Within HSE, TiSiC$_2$ [P3m1] (biaxial ε$_∥$ = +1%, (0001) plane) is found to have a calculated band gap of 1.96 eV.

Within GGA-PBEsol, SnSi$_2$Ge$_3$ [Cc] (biaxial ε$_∥$ = -1.5%, (001) plane) is found to have a calculated band gap of 0.22 eV.

Within r²SCAN, a two-dimensional (2D) nanosheet of ScGeBiS$_4$ is found to have a calculated band gap of 1.48 eV.

In the lab, SnO2 (P42/mnm) shows a band gap of 3.6 eV (300 K, optical). anatase-type SnO2 [I41/amd] was studied in HSE, where its calculated band gap equals 3.30 eV.

CoNiAl [F$\bar{4}$3m] (in the CoCuAl lattice) was studied in GGA-PBEsol, where its calculated band gap equals 0.00 eV.

TiCoNiSi$_6$ [P3m1] (pressure: 2.5 GPa) was studied in revPBE, where its calculated band gap equals 0.00 eV.

Within HSE06@PBE, SnGeO4 [Pmn21] is found to have a calculated band gap of 2.37 eV.

Within r2SCAN0, Ga$_5$InN$_6$ [P3m1] is found to have a calculated band gap of 2.76 eV.

Measurements on LiF (Fm-3m) find a band gap of 13.6 eV (direct, at zone centre). LiF [Pm-3m] was studied in B3LYP, where its calculated band gap equals 10.64 eV.

Within PBE0@PBE, Ru4Ge3Si [R3] (-0.5% biaxial strain in the (0001) plane) (remark: doubtful: the step to a band edge, which was taken from another method's bands, may not hold here) is found to have a calculated band gap of 0.75 eV.

Zr3TiO8 [P-4m2] was studied in GGA-PBE, where its calculated band gap equals 2.32 eV.

Within GGA-PBE, InAl5As6 [Pmm2] is found to have a calculated band gap of 1.27 eV.

A two-dimensional (2D) nanosheet of Mo$_2$S$_3$Se (-1.2% in-plane biaxial strain) was studied in GGA-PBEsol, where its calculated band gap equals 1.75 eV.

Within GGA-PBEsol, Ga$_2$NP [P3m1] is found to have a calculated band gap of 0.00 eV.

Within HSE06@PBE, Sb$_2$STe$_2$ [R3m] (biaxial ε$_∥$ = +1.5%, (0001) plane) is found to have a calculated band gap of 0.50 eV.

Within PW91, NbCo6Ge3Si3 [P6mm] is found to have a calculated band gap of 0.00 eV.